Simulation summary

Formula	Symmetry	experimental value	Functional	Volume per atom [Å³ per atom]
CaAc3Mn4O12	Amm2	-	r²SCAN+U	12.1
In1 Pt6 Y1	P4/mmm	-	r²SCAN	16.7
ordered CsMgSb₀.₅As₀.₅	P4mm	-	r²SCAN+rVV10	32.9
Cl6 Na1 Rb2 Sb1	Fm3̄m	-	r²SCAN+rVV10	29.6
Fe1 Ir1 Nb6	Pm3̄	-	r²SCAN	16.9
Al1 Be4 Np2 Si3	P4̄m2	-	r²SCAN	14.7
Ge1 Sc4 Se2 Te1	P2/m	-	r²SCAN	21.9
Na1 Pt2 Se3	P6₃mc	-	r²SCAN	22.9
Ba1 Nb3 Te3	P2₁/m	-	r²SCAN+rVV10	27.6
La6Rh2IrTe3	C2/m	-	r²SCAN+rVV10	29.9
Fe3 H6 Na1 O14 S2	C2	Fe3 H6 Na1 O14 S2 (R-3m): volume = 9.86 Å³/atom (diffraction)	r²SCAN+U	9.9
Sr2CuCoN2	Pmmm	-	r²SCAN	17.1
Ca6 Sn1 Tl5	Cmmm	-	r²SCAN	28.7
Ag1 Cr3 Pd12	P4/mmm	-	r²SCAN	14.9
Ba2 Ca2 Ga3	C2/m	-	r²SCAN	33.9
Ca1 Cl6 Cs4	R3̄c	-	r²SCAN+rVV10	36.0
Pu3 Te4 Y1	Cmmm	-	r²SCAN+rVV10	30.7
Ag1 Cl8 In2 Tl1	R3̄	-	r²SCAN+rVV10	27.2
Sc2NSe	R-3m	-	r²SCAN	15.4
Al4 Ge2 Y3	C2/m	-	r²SCAN	21.2
Pd6BiSb	Pmma	-	r²SCAN	16.7
Al1 Sr6 Zn2	Immm	-	r²SCAN	38.2
Al1 B2 Ca2 Rh5	P4/mbm	-	r²SCAN	13.8
Nb3Mo5	Im-3m	-	r²SCAN	16.4
Ba2 Ir1 Pt1 Sr6	Fm3̄m	-	r²SCAN	44.4
Ac2 Np1 O8 U1	P1̄	-	r²SCAN	15.2
In1 Ru2 Y2	Immm	-	r²SCAN	21.4
Mo1 Rh1	P4/mmm	-	r²SCAN	14.5
Rh2 Sn2 Ti1	Pmmn	-	r²SCAN	18.4
Ge1 P4 Rb4 S12	C2/c	volume = 27.35 Å³/atom (293 K, diffraction)	r²SCAN+rVV10	26.8
Ac1 Ge2 Ir3	P6/mmm	-	r²SCAN	18.2
TiTaCAs	P-3m1	-	r²SCAN	13.7